Calculated properties

| crystal | space group | system | method | remark | result | experiment |
|---|---|---|---|---|---|---|
| Ga1 Mo4 S8 | F-43m | - | r2SCAN | - | formation energy from the elements -0.93 eV per atom | - |
| C1 N2 Ti3 | I4/mmm | - | r2SCAN | - | shear modulus 209 GPa; E 505 GPa | - |
| Ba2 Bi3 Pr2 | R-3m | - | r²SCAN+rVV10 | - | volume per atom 43.1 Å3/atom | - |
| Hf1 Te6 Zn4 | P-3m1 | - | r2SCAN | - | density 6.06 g/cm³; E<sub>hull</sub> (compound itself excluded from the hull) 138 meV per atom; E<sub>coh</sub> 2.90 eV per atom; electronic density of states at the Fermi level N(E<sub>F</sub>) 0.30 per eV per atom | - |
| Ca1 Cu2 O4 Zr1 | P2/c | - | r2SCAN | - | density 4.65 g/cm³; E<sub>hull</sub> (compound itself excluded from the hull) 43 meV per atom; E<sub>coh</sub> 5.75 eV per atom | - |
| KNaZn2P2 | P-3m1 | - | r²SCAN+rVV10 | - | volume per atom 21.6 Å3/atom | - |
| Li3Ti3Nb5Co8Si8 | Amm2 | (001) surface, no spin | r2SCAN | may be polar | surface formation energy 2.42 J m⁻² | - |
| YPt8Cu4 | I4/mmm | - | r2SCAN | - | volume per atom 15.1 Å3/atom | - |
| Au1 Ir1 Sn2 | P-3m1 | - | r²SCAN+rVV10 | - | density 12.58 g/cm³; E<sub>hull</sub> (compound itself excluded from the hull) 10 meV per atom; E<sub>coh</sub> 4.81 eV per atom; electronic density of states at the Fermi level N(E<sub>F</sub>) 0.37 per eV per atom | - |
| Bi1 Na1 S2 | C2/c | - | HSE06 with spin-orbit coupling | - | theoretical electronic band gap 0.63 eV | Bi1 Na1 S2 (alloy, Fm-3m): band gap = 1.4 eV (nanostructure, optical absorption) |
| O6 W2 Zr1(11-1) | P2<sub>1</sub>/c | - | r2SCAN | - | workfunction 4.91 eV | - |
| N1 Tl2 Zr2(0001) | P-3m1 | - | r2SCAN | - | surface formation energy 0.47 J m⁻² | - |
| Cl32 Cs15 I16 Li1 Pd8 | Cm | - | HSEsol | - | net spin moment 0.00 μB per atom | - |
| Ag1 As1 Ca1 O4(112) | Cmcm | - | r2SCAN | - | surface formation energy 0.64 J m⁻² | - |
| O5 V1 W1 | C2/m | - | r²SCAN+U+rVV10 | - | shear modulus 57 GPa; E 151 GPa | - |
| Ca2 F2 Mg1 Se2 | R-3m | - | HSE06 | - | theoretical electronic band gap 3.75 eV | - |
| Bi2 Pt5 Sb4 | P-3m1 | - | r²SCAN+D4 | - | compression modulus 91 GPa | - |
| Cr1 Cu1 F6 K2 | Fm-3m | - | HSE06 | - | theoretical electronic band gap 3.09 eV | - |
| F9 V2 | P2<sub>1</sub>/c | - | r²SCAN+rVV10 | - | net spin moment 0.00 μB per atom | - |
| LaMnTi2O6 | Pmc21 | - | r2SCAN | - | density 5.60 g/cm³; E<sub>hull</sub> (compound itself excluded from the hull) 78 meV per atom; E<sub>coh</sub> 6.49 eV per atom; electronic density of states at the Fermi level N(E<sub>F</sub>) 0.28 per eV per atom | - |
| Al2 Ga4 O9(100) | C2/m | - | r2SCAN | - | surface formation energy 0.74 J m⁻² | - |
| As6 Ca1 O24 Th4 | P1 | - | DD-RSH-CAM with spin-orbit coupling | - | theoretical DD-RSH-CAM direct–fundamental gap difference E<sub>g</sub>,dir − E<sub>g</sub> 0.00 eV | - |
| Ga3 N13 P6 | R3m | - | HSE06 | - | theoretical electronic band gap 4.87 eV | - |
| Ca1 O3 Sr2(102) | Fddd | - | r²SCAN+rVV10 | - | surface formation energy 0.97 J m⁻² | - |